Calculated properties

Task: estimate the PET-OMat-S (machine-learned potential) result for Zn5S2SeTe2 (space group R3m).
Answer: minimum optical phonon frequency ω_min at the Γ point (imaginary modes negative) 32.53 cm⁻¹

Q: What does HSE06 give for perovskite LiNiH3?
A: The minimum optical phonon frequency ω_min at the Γ point (imaginary modes negative) is 223.9 cm⁻¹.

Q: What does PBEsol give for Mo3Mn (space group Cmmm)?
A: The magnetization M is 0.39 μB per atom.

Task: estimate the PBEsol result for orthorhombic PbO2 (space group Pnma, orthorhombic).
Answer: ΔEf -0.84 eV atom⁻¹
Measurements on PbO2 (rutile, P42/mnm) find a formation enthalpy of -277 kJ/mol (298 K).

Task: estimate the mBEEF result for monoclinic Mg4CdZnO6 (space group Pm, monoclinic).
Answer: ΔEf -2.34 eV atom⁻¹

Q: What does LDA give for trigonal In2AlP2As (space group P-3m1, trigonal)?
A: The mean density of states in a window of roughly ±0.2 eV centred on EF is 0.461 states/eV per atom.

Q: What does MACE-MPA-0 (machine-learned potential) give for cubic MgY3O (space group Pm-3m, cubic) (in the unit cell of MgSc3O)?
A: The minimum optical phonon frequency ω_min at the Γ point (imaginary modes negative) is 118.7 cm⁻¹.

Task: estimate the GFN1-xTB (tight binding) result for rhombohedral InGa3P2As2 (space group R3m, rhombohedral) (remark: without LO-TO splitting).
Answer: ω_max(Γ) 342 cm⁻¹

Task: estimate the N12 result for PtIn2 (space group I4/mcm).
Answer: atomic volume 20.2 Å³ per atom
When PtIn2 (Fm-3m) is measured, the volume is 21.48 Å³/atom (diffraction).

Q: What does N12 give for Pd2InGa (space group P4/mmm) (remark: doubtful)?
A: The mean density of states in a window of roughly ±0.2 eV centred on EF is 0.421 states/eV per atom, the avg. Fermi velocity vF is 6.767 10⁵ m/s and the Drude plasma energy ħω_p along the c axis is 6.678 eV.

Task: estimate the PET-OMat-S (machine-learned potential) result for orthorhombic YCoAl2 (space group Cmcm, orthorhombic) (+1.5% [100] uniaxial strain).
Answer: minimum optical phonon frequency ω_min at the Γ point (imaginary modes negative) 113.9 cm⁻¹

Task: estimate the WC result for rhombohedral CsFeF6 (space group R-3m, rhombohedral) (in the unit cell of CsOsF6).
Answer: maximum local spin moment 2.353 Bohr magnetons

Q: What does r²SCAN give for rhombohedral Mg2Ga3AlO8 (space group R3m, rhombohedral) (-0.75% (0001) biaxial strain)?
A: The atomic volume is 9.9 Å³ per atom.

Q: What does HSE12s give for Pt4Ni6LiAu (space group I4/mmm)?
A: The magnetization M is 0.63 μB per atom.

Task: estimate the MS2 result for tetragonal MgIn2Se4 (space group P-42m, tetragonal).
Answer: ΔEf -0.79 eV atom⁻¹

Task: estimate the PET-MAD-S 1.6 (machine-learned potential) result for orthorhombic Be4Te3Se (space group Amm2, orthorhombic).
Answer: atomic volume 22.2 Å³ per atom